Computed values

At the hybrid DFT (HSE06) level, BaCeO3 [Pnma] shows a calculated energy band gap of 4.13 eV. As measured, it has a band gap of 3.2 eV (perovskite). According to DFT (r2SCAN), orthorhombic Na2Mn3S4 [No. 21] has a formation energy per atom of -1.18 eV/atom. According to hybrid DFT (HSE06), tetragonal Rb2HgPdCl6 [No. 139] has a calculated energy band gap of 1.86 eV. At the r2SCAN+rVV10 level, monoclinic NaH2AsO4·H2O [No. 11] shows a magnetic moment of 0.00 Bohr magnetons per atom. According to DFT (r2SCAN), orthorhombic Si3O6N [No. 36] has a magnetic moment of 0.00 Bohr magnetons per atom. According to r2SCAN+rVV10, hexagonal ZnIn2P2 [No. 187] has a magnetic moment of 0.00 Bohr magnetons per atom. At the DFT-PBE level, rhombohedral SnSb2Te4 [No. 166] shows a formation energy per atom of -0.17 eV/atom. When it is measured, the formation enthalpy is -143.6 kJ/mol (powder, 298 K, EMF of concentration cells). According to DFT-PBE, tetragonal CaSiB2O6 [No. 122] has a ρ of 2.79 g/cm³, a decomposition energy (negative if stable) of 102 meV per atom and a cohesive energy of 6.41 eV/atom.